DFT results

| Compound | Symmetry | Functional | Result | experimental value |
|---|---|---|---|---|
| C15H18N2O3 | P-1 | r2SCAN+rVV10 | energy above hull 232 meV/atom; cohesive energy 4.78 eV/atom; density 1.44 g/cm³ | - |
| SrAg3Ge | P4/nmm | r2SCAN | permittivity at 633 nm (ε1) -4.3; permittivity at 633 nm (ε2) 26 | - |
| intermetallic YInSn2 | I4/mmm | r2SCAN | states at the Fermi level 0.37 per eV per atom | - |
| K3Ho3ZrSe8 (potassium holmium zirconium selenide) | R-3m | r2SCAN+rVV10 shifted to the HSE06 gap | refractive index at 589 nm (across c) 2.73; refractive index at 589 nm (along c) 2.38 | - |
| Sn2GeS4 | P2_1/c | r2SCAN+rVV10 | bulk modulus 22 GPa | - |
| BaSr8Au4 | C2/m | r2SCAN | magnetisation 0.009 T; spin polarisation at Fermi level 3 % | - |
| intermetallic La3RuPd | P-1 | r2SCAN | field gradient Vzz (Ru) -18.9 ×10²¹ V/m²; field gradient's asymmetry (Ru) 0.25; quadrupole coupling size (Ru) 210 MHz; highest NQR line (Ru) 62.3 MHz; field gradient Vzz (Pd) 9.13 ×10²¹ V/m²; field gradient's asymmetry (Pd) 0.80 | - |
| Rb2GaTiBr6 (rubidium gallium titanium bromide) | P2_1/c | r2SCAN+U+rVV10 | volume 32.5 Å³/atom | - |
| YVMnSi2 (yttrium vanadium manganese silicide) | I-4m2 | r2SCAN | mean Bader charge (Y) 1.67 e; mean Bader charge (V) 0.79 e; mean Bader charge (Mn) 0.13 e; mean Bader charge (Si) -1.29 e | - |
| TlMnInF6 (thallium manganese indium fluoride) | P-31c | r2SCAN+U | electron mass (in the ab plane) 0.62 m_e; electron mass (along c) 0.64 m_e | - |
| Sr2NiGa3Ge4 (strontium nickel gallium germanide) | P-4m2 | r2SCAN | volume 20.4 Å³/atom | - |
| Cr2Mn4Zn3N3 (chromium manganese zinc nitride) | C2/c | r2SCAN | mean Bader basin volume (Cr) 10.5 Å³; mean Bader basin volume (Mn) 10.8 Å³; mean Bader basin volume (Zn) 16.1 Å³; mean Bader basin volume (N) 9.9 Å³ | - |
| BaInGe (barium indium germanide) | P6_3/mmc | r2SCAN | unscreened plasma energy of free electrons 2.50 eV; least unscreened plasma energy over polarisations 2.32 eV; lowest plasmon 10.83 eV; sunlight absorbed by an opaque piece 55 %; daylight through a 10 nm film 26 %; width of hyperbolic range 0.00 eV | - |
| CsTlCdCl6 (cesium thallium cadmium chloride) | P312 | HSE06 | theoretical least direct gap 3.76 eV; theoretical band gap with spin-orbit coupling 3.72 eV; theoretical least direct gap with spin-orbit coupling 3.74 eV | - |
| Nb2VB6 (niobium vanadium boride) | P6/mmm | r2SCAN | states at the Fermi level 0.29 per eV per atom | - |
| C3H11N11O3 | P-1 | r2SCAN+rVV10 shifted to the HSE06 gap | onset of direct absorption at 1 per μm 4.43 eV; theoretical onset above band gap 0.09 eV; onset of direct absorption at 10 per μm 4.45 eV; direct absorption at 589 nm 0.00 per μm; efficiency of an ideal solar cell 0.5 μm thick by direct absorption 0.0 % | - |
| CaPt2Si2 (calcium platinum silicide) | P4/nmm | r2SCAN | electrons per atom (filled shells, Pt 5d) 9.0; band centre from the Fermi level (filled shells, Pt 5d) -4.43 eV; electrons per atom (filled shells, Si 3p) 3.0; band centre from the Fermi level (filled shells, Si 3p) -4.11 eV | - |
| Li6NICl2 | C2/m | r2SCAN | energy above hull 25 meV/atom; cohesive energy 3.08 eV/atom; density 2.27 g/cm³; formation energy with spin-orbit coupling -1.271 eV/atom | - |
| SrGaNpO6 (strontium gallium neptunium oxide) | P-31c | r2SCAN | energy of formation -2.62 eV/atom | - |
| YRu3B2 | P6/mmm | r2SCAN | energy of formation -0.51 eV/atom | - |
| MnV2O6 | C2/c | HSE06 | theoretical least direct gap 2.73 eV | MnV2O6 (C2/m): smallest direct gap 1.44 eV (powder, diffuse reflectance) |
| BaCd2SbP | P3m1 | r2SCAN+rVV10 | electrons per atom (filled shells, Sb 5p) 4.8; band centre from the Fermi level (filled shells, Sb 5p) -2.25 eV; electrons per atom (filled shells, P 3p) 4.7; band centre from the Fermi level (filled shells, P 3p) -2.65 eV | - |
| C14H19NO4S | P21 | HSE06 | theoretical band gap 4.88 eV | - |
| Rb3LaAs2O6 | P-3m1 | r2SCAN | bulk over shear modulus 1.70; longitudinal sound speed 3.99 km/s; transverse sound speed 2.29 km/s; mean sound speed 2.55 km/s; Debye temperature 279 K; minimum lattice thermal conductivity 0.65 W/(m K) | - |
| C6H7Cl2N | P-1 | r2SCAN+rVV10 shifted to the HSE06 gap | onset of direct absorption at 1 per μm 3.78 eV; theoretical onset above band gap 0.01 eV; onset of direct absorption at 10 per μm 5.05 eV; direct absorption at 589 nm 0.00 per μm; efficiency of an ideal solar cell 0.5 μm thick by direct absorption 0.3 % | - |
| C12H10BiCl3N2 | P-1 | r2SCAN+rVV10 | bulk modulus 20 GPa | - |
| ordered HgSe0.5S0.5 | I-42d | r2SCAN+rVV10 | electrons per atom (filled shells, Hg 5d) 10; band centre from the Fermi level (filled shells, Hg 5d) -6.64 eV; electrons per atom (filled shells, Se 4p) 5.0; band centre from the Fermi level (filled shells, Se 4p) -2.53 eV; electrons per atom (filled shells, S 3p) 5.0; band centre from the Fermi level (filled shells, S 3p) -2.97 eV | - |
| ordered Cr3Ga0.5Al0.5 | Pm-3 | r2SCAN | largest spin moment within a sphere 2.94 μB | - |
| C10H16Ag2I4N4 | P-1 | r2SCAN+rVV10 | energy above hull 193 meV/atom; cohesive energy 4.19 eV/atom; density 3.20 g/cm³; formation energy with spin-orbit coupling -0.137 eV/atom | - |
| C2HO2Cl3 | P21/c | r2SCAN+rVV10 | nearest neighbours (H–O) 1.01 Å; nearest neighbours (C–O) 1.22 Å; nearest neighbours (C–C) 1.55 Å; nearest neighbours (C–Cl) 1.76 Å | - |
| LaPdPtSi2 (lanthanum palladium platinum silicide) | P4/nmm | r2SCAN | plasma frequency 4.47 eV; rms Fermi velocity 5.47 ×10⁵ m/s; resistivity times mean free path 14.2 ×10⁻¹⁶ Ω m²; lowest plasma frequency 2.44 eV; highest plasma frequency 5.19 eV; resistivity times mean free path along best axis 10.7 ×10⁻¹⁶ Ω m² | - |
| MgZr3NiIr2Al2 | Amm2 | r2SCAN | electrons per atom (filled shells, Zr 4d) 3.1; band centre from the Fermi level (filled shells, Zr 4d) -2.55 eV; electrons per atom (filled shells, Ni 3d) 8.9; band centre from the Fermi level (filled shells, Ni 3d) -2.11 eV; electrons per atom (filled shells, Ir 5d) 8.0; band centre from the Fermi level (filled shells, Ir 5d) -3.16 eV | - |